K$_4$P$_{21}$I (space group Cmcm) / r2SCAN+rVV10 / volume per atom 26 Å^3/atom; vs measured: volume = 26.26 Å³/atom (diffraction)
Ba$_2$MgMo$_4$P$_8$O$_{28}$ (space group P1) / r2SCAN+U / volume per atom 14 Å^3/atom